Computed values

When LiGa3GeBiSb in P3m1 is calculated with r2SCAN+D4, the volume per atom is 24.4 Å3/atom.

When AgZn2InSe4 in R3m is calculated with r2SCAN+rVV10, the volume per atom is 22.5 Å3/atom.

We ran r2SCAN meta-GGA on Ta2MoN in P4/nmm and found that its volume per atom is 14.2 Å3/atom.

In the lab, BiVO4 (I41/amd) shows a volume of 14.63 Å³/atom (diffraction). When tetragonal zircon BiVO4 in I41/amd is calculated with r2SCAN meta-GGA, the volume per atom is 14.3 Å3/atom.

When Ba3La2Sb4 in P21/c is calculated with r2SCAN+rVV10, the volume per atom is 37.7 Å3/atom.

When PdTaBO6 in P-1 is calculated with r2SCAN meta-GGA, the volume per atom is 10.1 Å3/atom.

We ran r2SCAN meta-GGA on V4MnFe2 in Cmmm and found that its volume per atom is 12.9 Å3/atom.

We ran r2SCAN meta-GGA on HfIn in C2/c (no spin) and found that its volume per atom is 22.3 Å3/atom.